Simulation summary

formula; symmetry; system; theory; remark; result; observed
cubic perovskite CaSnO₃; Pm-3m, cubic; -; r2SCAN; -; volume 13 A^3/atom; volume = 10.97 Å³/atom (diffraction)
monoclinic YNbO₄; P2/c, monoclinic; (001) surface, 10.5 Å slab; HSE06@PBE; -; computed electronic band gap 5.5 eV; bulk YNbO4 (monoclinic fergusonite, C2/c): band gap = 4.55 eV (powder, UV-vis diffuse reflectance)
monoclinic CuAl₄; C2/m, monoclinic; (001) surface, 11.9 Å slab; PBE+D3; -; DOS within ~0.2 eV of E_F 0.395 states/eV per atom; -
GeSe; -; S substituting for Se in a sheet, 1 out of 18; PET-OMat-S (machine-learned potential); -; substitutional energy 0.0 eV; -
BaSr3H6N2Se12; P-6; -; PBE; -; maximum phonon frequency at Γ (simulation cell) 2258 cm^-1; -
monoclinic InGa₂Al₂P₂As₃; Pm, monoclinic; -; PET-OMAD-S (machine-learned potential); -; formation enthalpy -0.4 eV atom⁻¹; -
marcasite-type OsP2; Pnnm; (010) surface, 17.7 Å film; HSE06; -; computed electronic band gap 1.3 eV; bulk OsP2 (Pnnm): band gap = 1.13 eV (powder, 298 K, diffuse reflectance)
monoclinic FeCoO₄; P2/m, monoclinic; two-dimensional crystal, number of layers: 2; PBE+D3(BJ); -; total magnetic moment per atom 0.5 μ_B/atom; -
W2SSe3; P3m1; neutral H interstitial, 24-atom cell; PBE+D3(BJ); -; greatest distance moved by any host atom 0.085 Å; -
rhombohedral InGaAsSb; R3m, rhombohedral; (11-20) surface, 6.6 Å slab; PBE; -; surface formation energy 0.5 J m⁻²; -
tetragonal Ba₃SrSn₄O₁₂; P-42m, tetragonal; -; MACE-MPA-0 (machine-learned potential); -; formation enthalpy -2.3 eV atom⁻¹; -
Si; -; (111) surface, 6.3 Å thick hydrogen-passivated film; PBEsol; -; excess energy per unit surface area vs. the bulk and free H₂ molecules 0.131 J m⁻²; -
hexagonal ZrWAlC; P-6m2, hexagonal; -; PBE; -; DOS within ~0.4 eV of E_F 0.518 states/eV per atom; -
rhombohedral SbI₃; -; -; PET-OMat-S+D3(BJ) (machine-learned potential); -; volume 40 A^3/atom; volume = 42.20 Å³/atom (diffraction)
trigonal InAl₂Sb₃; P3m1, trigonal; (11-20) surface, 9.0 Å slab; LDA; doubtful: it includes the strain energy of another functional's geometry; surface formation energy 0.6 J m⁻²; -
SnF4; I4/mmm; sheet, 4 layers; PBE+D3(BJ); -; ionization potential (IP) 10.6 eV; -
SnGeBi4Te8; C2/m; -; rev-vdW-DF2; -; harmonic mean of the directional hole effective masses 0.085 mₑ; -
trigonal CrAsBr; P3m1, trigonal; -; rev-vdW-DF2; -; "DOS within ~0.4 eV of E_F 0.441 states/eV per atom; DOS spin polarization near E_F 69.33 %; maximum site-projected spin moment 2.451 μ_B"; -
trigonal SrCeO₃; P3m1, trigonal; neutral O vacancy defect (9-fold site), 45-atom host supercell; PBE; -; "net spin magnetic moment per cell 2 μ_B; maximum site-projected spin moment 0.302 μ_B"; -
HfZrO4; Pc; (010) surface, 15.7 Å film; HSE06@PBE; -; ionization potential (IP) 8.5 eV; -
hexagonal WMoS₄; P-6m2, hexagonal; at a (0001) biaxial strain of -3%; LDA; -; "computed largest spacing between adjacent energy levels near the Fermi level 0.846 eV; computed gap between the highest occupied and lowest unoccupied levels 0.846 eV"; unstrained WMoS4 (alloy, P63/mmc): band gap = 1.4 eV (photoluminescence at ambient conditions)
orthorhombic CoPd; Pmmn, orthorhombic; (100) surface, 5.3 Å slab; PBEsol; -; workfunction 4.7 eV; -
L12 PtAu₃; Pm-3m, cubic; neutral Au self-interstitial, Pt-rich limit, 32-atom supercell; PBEsol; doubtful; energy of formation 4.5 eV; -
hexagonal NaSnP; P6₃mc, hexagonal; (11-20) surface, 7.7 Å slab; HSE06@PBE; -; E_vac − E_CBM 2.4 eV; -